SnPt4S7Se3 [P3m1, No. 156] by HSE06 → calculated VBM–CBM gap 0.48 eV
marcasite IrN2 by HSE06 → calculated VBM–CBM gap 0.00 eV
hexagonal CrSi2 by LC-ωPBE → calculated VBM–CBM gap 5.88 eV; vs lab value: band gap = 0.35 eV (C40, single crystal)
VAu6Cu [P4/mmm, No. 123] by r2SCAN → calculated VBM–CBM gap 0.00 eV
CaZnSb2 [I4/mmm, No. 139] by HSE06 → calculated VBM–CBM gap 0.00 eV
Sn3Si3C4Ge2 [P3m1, No. 156], at 3 GPa by HSE06 → calculated VBM–CBM gap 0.00 eV
PdPtAgZn [I4/mmm, No. 139] by HSE06 → calculated VBM–CBM gap 0.00 eV
Cu9Hg2Ge [P4/mmm, No. 123] by r2SCAN+SOC → calculated VBM–CBM gap 0.00 eV
LaAu7O12 [Im-3, No. 204], at the lattice parameters of LaCu7O12 by mBEEF → calculated VBM–CBM gap 0.00 eV
Ni5Co2Sn [I4/mmm, No. 139] by PBEsol → calculated VBM–CBM gap 0.00 eV
SiP [R-3m] by WC → calculated VBM–CBM gap 0.34 eV; vs lab value: SiP (Cmc21): band gap = 1.71 eV
Ga3AlBSb5 [R3m, No. 160], +1% isotropic strain within the (0001) plane by HSE06 → calculated VBM–CBM gap 0.00 eV
Rh6AgAuZn4 [I4/mmm, No. 139] by HSE06 → calculated VBM–CBM gap 0.00 eV
ZnN2 [C2/m, No. 12] by r2SCAN → calculated VBM–CBM gap 0.00 eV
C4H8CuN2O4 [P2_1/c, No. 14] by MN15 → calculated VBM–CBM gap 5.49 eV
Ba2Au2Zn [C2/m], -1.6% biaxial strain in the (001) plane by HSE06 → calculated VBM–CBM gap 0.00 eV